Simulation summary

Compound; Theory; Remark; Mean atomic volume [A^3/atom]; expt.
ilmenite TiNiO3; r2SCAN meta-GGA; not the ground state; 10; volume 10.08 Å³/atom (diffraction)